Crystal, Symmetry, System, Functional, Remark, Result, expt.
Hf4Au4InGa3, P-43m, at 1 GPa, DFT-HSE06, -, theoretical energy band gap 0.75 eV, -
triclinic Hg₂InAlI₄ (mercury indium aluminum iodide), P1, -, DFT-r2SCAN, doubtful, electron effective mass 0.45 m_e, -
tetragonal SrPbN₂ (strontium lead nitride), I4̄2d, -, WC, -, V/N 18.4 Å³ per atom, -
RhAl5, I4/mcm, -, DFT-r2SCAN, -, theoretical energy band gap 0.00 eV, -
cubic Sc-Ni-Zn compound ScNi₄Zn, F4̄3m, -, HISS, -, V/N 12.4 Å³ per atom, -
rhombohedral CaZrO₃ (calcium zirconium oxide), R3c, -, DFT-PBEsol, -, ε_s 22.5, "CaZrO3 (orthorhombic perovskite, Pnma): static permittivity 30"
orthorhombic Cd₃PbSe₄ (cadmium lead selenide), Pmmm, -, AM05, -, formation enthalpy -0.46 eV atom⁻¹, -
monoclinic Co-Pd-Ni compound CoPdNi₄, P2/m, -, EAM (force field), -, V/N 11.7 Å³ per atom, -
trigonal Al3 As2 Sb1, P3m1, "+2% (0001) biaxial strain, out-of-plane dimension fixed", RS-DDH, -, theoretical energy band gap 1.10 eV, -
rhombohedral Al1 P1 Te1 Zn1, R3m, -, OFR2, -, electron effective mass 0.35 m_e, -
rhombohedral CsRbSn₂O₃ (cesium rubidium tin oxide), R3̄m, -2.4% (101̄0) biaxial strain, DFT-HSE06, -, V/N 24.5 Å³ per atom, -
hexagonal Ag-Sn compound Ag₅Sn, P6̄2m, +1% (0001) biaxial strain, DFT-HSE06, without LO-TO splitting, highest Γ-point phonon frequency 152 cm^-1, -
orthorhombic LaScO₃, Pnma, "uniaxial [010] strain of +2.4%, laterally clamped", evGW0@r2SCAN, -, theoretical lowest direct bandgap 7.078 eV, unstrained LaScO3 (Pnma): band gap 6.0 eV (onset of optical conductivity)
rhombohedral Hg1 Mg4 S1 Te4, R3m, -, HSE12, -, theoretical lowest direct bandgap 1.735 eV, -
monoclinic Ge1 Si4 Sn3, P2, -, DFT (LDA), -, formation enthalpy 0.12 eV atom⁻¹, -
hexagonal Ti-In-Ga compound Ti₆InGa, P6̄m2, fixed Ti₆InBi cell, DFT-HSE06, -, lowest zone-centre optic mode frequency (negative when imaginary) 82.27 cm^-1, -